{"formula": "hexagonal Zr3Ir2PdAl3(10-10) surface", "sg": "P-62m", "case": "18.5 Å thick", "xc": "r2SCAN+SOC", "remark": "doubtful: it includes the strain energy of another functional's geometry", "surface energy [J m-2]": 2.28}
{"formula": "tetragonal ordered HgSn0.5Ge0.5P2", "sg": "I-4", "xc": "DFT-PBEsol", "atomic volume [Å³/atom]": 23.6}
{"formula": "Ti2NbMo3", "sg": "Amm2", "case": "(010) surface, 6.5 Å film", "xc": "DFT-r2SCAN", "mean nearest-neighbor separation [Å]": 2.652, "vertical distance between the film's topmost and bottommost nuclei [Å]": 4.386, "min. internuclear distance [Å]": 2.579}
{"formula": "orthorhombic VF3", "sg": "Pnma", "measured": "VF3 (R-3c): formation enthalpy = -1297 kJ/mol (298.15 K)", "xc": "DFT-r2SCAN", "enthalpy of formation [eV/atom]": -3.28}
{"formula": "monoclinic KB3H8", "sg": "P21/m", "case": "Al_B (4-fold site), on 1 of 12 sublattice sites", "xc": "ωB97X", "calculated widest gap in the density of states around EF [eV]": 11.81, "calculated electronic gap between occupied and empty levels [eV]": 11.81}
{"formula": "orthorhombic ScInTe3", "sg": "Cmc21", "case": "isolated sheet, 2 monolayers", "xc": "DFT (LDA)", "IP [eV]": 5.33}
{"formula": "orthorhombic In2BPAs2", "sg": "Imm2", "xc": "DFT-PBEsol", "remark": "without LO-TO splitting", "ω_max(Γ) [cm⁻¹]": 548}
{"formula": "trigonal Ca2In2S5", "sg": "P-3m1", "case": "isolated sheet, thickness 1 layer", "xc": "rSCAN", "conduction-band effective mass [mₑ]": 0.22}
{"formula": "tetragonal Ti2IrRh9", "sg": "P4/mmm", "case": "neutral V_Ir, 48-atom supercell, referenced to the pure elements", "xc": "DFT-PBEsol", "remark": "doubtful", "ΔEf [eV]": 1.77}
{"formula": "double perovskite Sr2YTaO6", "measured": "band gap = 4.7 eV (powder, diffuse reflectance)", "xc": "DFT-r2SCAN", "calculated VBM–CBM gap [eV]": 4.43}
{"formula": "monoclinic SnSi6", "sg": "Cm", "case": "neutral V_Sn (site 1 of 2), simulation box of 42 atoms", "xc": "vdW-DF2", "calculated electronic gap between occupied and empty levels [eV]": 0.000}
{"formula": "triclinic Bi3Sb3S4Te5", "sg": "P1", "xc": "r2SCAN+D3(BJ)", "conduction-band effective mass [mₑ]": 0.23}